Calculations on V(BF₄)₂ [C2/m] with r²SCAN+U+rVV10 yield a hole effective mass m_h* at 7° from the (001) normal of 24 m_0.

Calculations on LaMnO3 [R-3c] with r²SCAN+U yield a formation energy per atom of -3.0 eV atom⁻¹. In the lab, LaMnO3 (Pnma) shows a formation enthalpy of -1425 kJ/mol, or -2.954 eV/atom (298.15 K, experimental standard enthalpy).

With r²SCAN+rVV10, we obtain for Li₂PaBr₆ [P-31c] a net magnetization of 0.1 μB/atom.

With DFT-r2SCAN, we obtain for CaAu₂Zn₂In [P-3m1] a volume-normalised absorption cross-section of a small spherical particle in water over 400–700 nm of 16 μm²/μm³ and a volume-normalised absorption cross-section of a small spherical particle in water over 700–1350 nm of 4.3 μm²/μm³.